With PBEsol+D3, we obtain for rhombohedral Lu2Te3 (lutetium(III) telluride) [R-3m, #166] a hole effective mass (harmonic mean over directions) of 0.271 m₀.
Calculations on tetragonal Ca2ZrO4 [I4/mmm, #139] with vdW-DF yield a volume per atom of 15.0 A^3/atom.
With DFT (r2SCAN), we obtain for tetragonal La2FeIr4Sn3 [P-4m2, #115] (remark: without LO-TO splitting) an ω_max(Γ) of 223 1/cm.
Calculations on tetragonal Au4Ga [I-42m, #121] with DFT (PBEsol) yield a near-Fermi-level density of states (DOS, window half-width ≈ 0.2 eV) of 0.391 states/eV per atom.
Calculations on rhombohedral Cd4BeSTe4 [R3m, #160] with r2SCAN+SOC yield a volume per atom of 30.6 A^3/atom.
With DFT (LDA), we obtain for orthorhombic TiPt3Li2 [Cmmm, #65] a near-Fermi-level density of states (DOS, window half-width ≈ 0.2 eV) of 0.300 states/eV per atom.
Calculations on rhombohedral CdSnO3 (cadmium metastannate) [R-3c, #167] (ε_biax = +2% in the (0001) plane) with WC yield a calculated minimum vertical band gap of 0.552 eV. Experiment gives unstrained CdSnO3 (Pnma) a band gap of 3.0 eV (powder).
With EAM (force field), we obtain for hexagonal CoCu7 [P-6m2, #187] a volume per atom of 11.9 A^3/atom.